Computed values

Ca3ZnCrO6 (R-3c) was studied in PBE+U, where its volume per atom equals 12.0 Å³ per atom.
GeTiO4 (F-43m) (-1.5% biaxial strain in the (001) plane) was studied in rigid-ion Morse (force field), where its energy difference ΔE with respect to the unstrained lattice equals 2.382 meV atom⁻¹ and its average of the two in-plane principal stresses (tension taken as positive) equals -1.163 GPa.
Within optB86b-vdW, NbWTe4 (P-6m2) is found to have a heat of formation of -0.23 eV atom⁻¹.
Within DFT (PBE), Co6TiSiGe5 (P6mm) (remark: doubtful: it includes the strain energy of another functional's geometry) is found to have a heat of formation of -0.29 eV atom⁻¹.
Within TPSS, BaAlBO3F2 (P-62c) is found to have a computed smallest direct gap of 6.876 eV. In experiments on it, the optical gap is 7.52 eV (UV absorption edge).
Within PET-OMat-S (machine-learned potential), SnZnSeTe (Pm) (-3% biaxial strain in the (001) plane) is found to have a volume per atom of 29.3 Å³ per atom.
Within DFT-LDA, δ-hafnium nitride is found to have a density of states N(E) averaged over approximately EF ± 0.2 eV of 0.298 states/eV per atom and an avg. Fermi velocity vF of 11.14 10⁵ m/s.
Within DFT (PBE), DyNi6Sn6 (P6/mmm) is found to have a volume per atom of 17.0 Å³ per atom.
Within r2SCAN meta-GGA, Mg14AgSb (P-6m2) (+1% uniaxial strain along [0001]) is found to have a volume per atom of 21.9 Å³ per atom.
Within DFT-LDA, MnVS3 (C2/m) is found to have a volume per atom of 17.2 Å³ per atom.
Within r2SCAN+D3(BJ), TaW2MoS8 (P3m1) (+3% uniaxial strain along [1-100]) is found to have a mean transverse normal strain of -0.545 %.
calcium trisulfide (CaS3) (Pmm2) (at 2 GPa) was studied in DFT (PBE), where its computed E_gap equals 0.00 eV.
In2Ga4P5As (Cm) was studied in PET-OMAD-S+D3(BJ) (machine-learned potential), where its incompressibility equals 76 GPa.
Within DFT-LDA, PdAu7 (Fm-3m) is found to have a density of states N(E) averaged over approximately EF ± 0.2 eV of 0.302 states/eV per atom.
Within GW (G₀W₀@PBE), zinc-blende cadmium sulfide is found to have a computed smallest direct gap of 1.885 eV. In experiments on it, the band gap is 2.4 eV (sphalerite).
C15 TiCo2 (Fd-3m) was studied in r2SCAN meta-GGA, where its volume per atom equals 11.9 Å³ per atom. In experiments on TiCo2 (Fd-3m), the volume is 12.55 Å³/atom (diffraction).
Ba3W2O8 (R-3m) was studied in DFT (PBE), where its computed E_gap equals 0.00 eV.
indium niobate (InNbO4) (Cmmm) was studied in DFT (PBEsol), where its harmonic average of the effective mass of holes over crystal directions equals 1.916 m0.
Within PBE+D3(BJ), zinc thiogallate (ZnGa2S4) (R-3m) is found to have a computed smallest direct gap of 1.181 eV.
P2TeSe (R-3m) was studied in DFT (PBEsol), where its ρ equals 5.500 g/cm3, its average nearest-neighbor distance equals 2.703 Å, its lattice parameter a equals 3.875 Å, its c-axis lattice parameter equals 18.70 Å and its mean P-site bond distance (CN = 6) equals 2.727 Å.
Within SevenNet-0 (machine-learned potential), SrTi2SnO6 (Fm-3m) is found to have a volume per atom of 12.3 Å³ per atom.
Ag2GeS3 (Cc) was studied in DFT (PBEsol) (remark: doubtful: the gap is so narrow that the bands may be inverted), where its harmonic average of the effective mass of holes over crystal directions equals 0.224 m0.
Within PET-OMAD-S (machine-learned potential), Y3Sc2InN6 (P3m1) is found to have a GH of 110.2 GPa, an aggregate Young's modulus Y (VRH) of 272.8 GPa, a single-crystal elastic constant C11 of 332.6 GPa, a single-crystal elastic constant C12 of 100.4 GPa, a single-crystal elastic constant C13 of 90.96 GPa and a single-crystal elastic constant C33 of 332.5 GPa.
CaC2-type lanthanum dicarbide (at 8 GPa) was studied in SevenNet-0 (machine-learned potential) (remark: without LO-TO splitting), where its ω_max(Γ) equals 1673 cm-1.
Within revPBE, RuIrCu6Al8 (Cmmm) (+1% uniaxial strain along [100]) is found to have a density of states N(E) averaged over approximately EF ± 0.4 eV of 0.307 states/eV per atom, an energy difference ΔE with respect to the unstrained lattice of 0.457 meV atom⁻¹ and an axial stress under uniaxial loading (tensile positive) of 0.886 GPa.
BeHg3Zn2Te6 (Cm) was studied in AM05 (remark: doubtful: it includes the strain energy of another functional's geometry), where its heat of formation equals -0.24 eV atom⁻¹.
CoFe (R-3m) (-1.5% uniaxial strain along [0001]) was studied in PET-OMat-S (machine-learned potential), where its energy difference ΔE with respect to the unstrained lattice equals 1.754 meV atom⁻¹ and its axial stress under uniaxial loading (tensile positive) equals -3.257 GPa.
CaMg2Bi2 (P-3m1) (+0.5% uniaxial strain along [1-100]) was studied in r2SCAN meta-GGA (remark: without LO-TO splitting), where its ω_max(Γ) equals 240 cm-1.
Within LAK, RuCoSi4 (R-3m) (remark: doubtful: the average over energy may be far from the value at the Fermi level itself, and can even change the other way) is found to have a density of states N(E) averaged over approximately EF ± 0.2 eV of 0.273 states/eV per atom.
SnTiO3 (Imma) was studied in r2SCAN meta-GGA, where its heat of formation equals -2.41 eV atom⁻¹.
Within HSE06@PBE, a sheet of Mo3S5Te (+2% biaxial strain in its plane) is found to have a computed smallest direct gap of 1.908 eV.
Within PW91, Al3PN2 (Cmc2_1) (remark: doubtful) is found to have a harmonic average of the effective mass of holes over crystal directions of 1.642 m0.